Simulation summary

[GGA-PBE] Ag3BO3 (silver(I) orthoborate) (R-3c): volume = 14.4 Å³ per atom; vs lab value: volume = 13.59 Å³/atom (diffraction)
[HSE06] SnZrSe4 (P-3m1): calculated smallest direct gap = 1.584 eV
[LAK] B1 caesium fluoride: volume = 27.1 Å³ per atom; vs lab value: volume = 27.11 Å³/atom (diffraction)
[r²SCAN] W3CP2 (R32): bulk modulus = 288 GPa
[PET-OMat-S (machine-learned potential)] In2EuSi2 (P4mm): formation energy = 0.01 eV per atom
[GGA-PBEsol] FeTi2Te3Se (Cm): volume = 20.8 Å³ per atom
[PBE+U] MnLaKO3 (C2/m): volume = 16.8 Å³ per atom
[PBEsol+D3(BJ)] BaSrF4 (Fd-3m) (remark: doubtful: it includes the strain energy of another functional's geometry): formation energy = -3.93 eV per atom
[PET-OMAD-S+D3(BJ) (machine-learned potential)] ordered In0.5Ga0.5Se (P-3m1), +2.4% biaxial strain in the (0001) plane, other dimensions held: energy relative to the unstrained cell = 9.067 meV/atom, mean in-plane stress, positive in tension = 2.283 GPa
[r²SCAN] PbSi7 (Amm2): volume = 22.1 Å³ per atom
[GGA-PBEsol] NbTiCSi (R3m): density of states within about 0.2 eV of the Fermi level = 0.598 states/eV per atom, mean Fermi velocity = 4.057 10⁵ m/s
[WC] Co6TaTi (P4/mmm), +4.5% biaxial strain in the (100) plane: density of states within about 0.2 eV of the Fermi level = 1.105 states/eV per atom, spin polarisation near the Fermi level = -70.61 %, largest spin moment on one atom = 1.183 μB